Calculated properties

At the hybrid DFT (HSE06) level, LaYScAlO6 (R3) (-1.5% uniaxial strain along [11-20], other dimensions held) shows a calculated band gap of 6.03 eV. According to PBEsol+D3, Ga5AlP4Sb2 (P3m1) has an enthalpy of formation of -0.25 eV/atom. At the hybrid DFT (HSE06) level, Sc2Pd2Pb (P4/mbm) (-1.5% biaxial strain in the (110) plane) shows a calculated band gap of 0.00 eV. At the DFT (r2SCAN) level, InBi (P4/mmm) (at 4 GPa) shows a volume of 27.6 Å³ per atom. In experiments on InBi (P4/nmm) at ambient pressure, the volume is 29.88 Å³/atom (diffraction). At the MACE-MPA-0 (machine-learned potential) level, V4WIn3 (P4/mmm) shows an enthalpy of formation of 0.18 eV/atom. At the SevenNet-l3i5 (machine-learned potential) level, ScAl6BSb8 (P3m1) shows a lowest optical phonon frequency at Γ (imaginary shown as negative) of 16.40 cm^-1. According to PET-OMat-S (machine-learned potential), Ti2Te (Cmcm) has an enthalpy of formation of -0.39 eV/atom. At the MACE-MPA-0 (machine-learned potential) level, Cu4Zn2SiGeS8 (C2) (+1% uniaxial strain along [010]) shows a volume of 18.8 Å³ per atom. According to hybrid DFT (HSE06), Sn2TiO4 (P42/mbc) (+3% biaxial strain in the (001) plane) has a calculated direct gap Eg,dir of 2.164 eV. Experiment gives Sn2TiO4 (P42/mbc) an optical gap of 1.5 eV (roughly, the onset of the photovoltage, at an unstated temperature, by surface photovoltage spectroscopy, on a powder). According to DFT (r2SCAN), Mn4Ni5 (I4/mmm) (-3% biaxial strain in the (001) plane) (remark: not the ground state) has a calculated band gap of 0.00 eV. According to hybrid DFT (HSE06), Ni2AuAgIn2 (Amm2) has an average DOS within approximately ±0.2 eV of the Fermi level of 0.317 states/eV per atom. According to evGW@r2SCAN, sulfur dioxide (Aea2) (at 1 GPa) has a calculated direct gap Eg,dir of 8.393 eV. According to r2SCAN+rVV10, LaRuPtSi2 (P4/nmm) has a volume of 17.7 Å³ per atom. At the hybrid DFT (HSE06) level, Mo3IrPtAl3 (P3) (P3 order with 50% unlike pairs) (remark: doubtful: it includes the strain energy of another functional's geometry) shows an energy relative to the ordered R3 structure of -4.673 meV atom⁻¹. According to DFT (r2SCAN), Ti3HfCN3 (P4/mmm) has a lattice parameter a of 4.333 Å, a unit-cell edge length c of 4.379 Å, a D_calc of 7.596 g/cm³, an average distance from each atom to its closest neighbor of 2.167 Å, a minimum first-shell distance around Hf of 2.167 Å and a maximum first-shell Hf–neighbour separation r_max of 2.189 Å. According to DFT (r2SCAN), HfZr3Si8 (P-1) has an average DOS within approximately ±0.4 eV of the Fermi level of 0.252 states/eV per atom and an energy relative to the ordered Cm structure of 0.125 meV atom⁻¹. According to hybrid DFT (HSE06), RbNa2ReO4 (I-4) has a volume of 17.0 Å³ per atom. At the DFT (PBEsol) level, HfFe5B2 (Immm) shows a net magnetization of 1.11 Bohr magnetons per atom. According to PET-OMat-S (machine-learned potential), NaUO3 (Pm-3m) has a volume of 15.8 Å³ per atom. Experimentally, NaUO3 (Pnma) has a volume of 14.11 Å³/atom (diffraction). According to DFT (r2SCAN), Ir5Ag (P4/mmm) has a volume of 14.8 Å³ per atom. At the hybrid DFT (HSE06) level, B2 TiRu (+2.25% shear strain between [110] and [001]) shows an average DOS within approximately ±0.2 eV of the Fermi level of 0.151 states/eV per atom and an average vF of 8.566 10⁵ m/s. According to rev-vdW-DF2, Se2F (C2/m) (remark: doubtful: the smearing may have much effect on the result) has a polycrystalline shear modulus in the Voigt-Reuss-Hill approximation of 11.74 GPa and a Young's modulus (Voigt–Reuss–Hill average) of 30.75 GPa. At the SevenNet-0 (machine-learned potential) level, Cu8Pb (I4/mmm) shows a lowest optical phonon frequency at Γ (imaginary shown as negative) of 55.59 cm^-1. According to PBEsol+U, BaLuMn2O6 (P4/mmm) has a net magnetization of 0.69 Bohr magnetons per atom.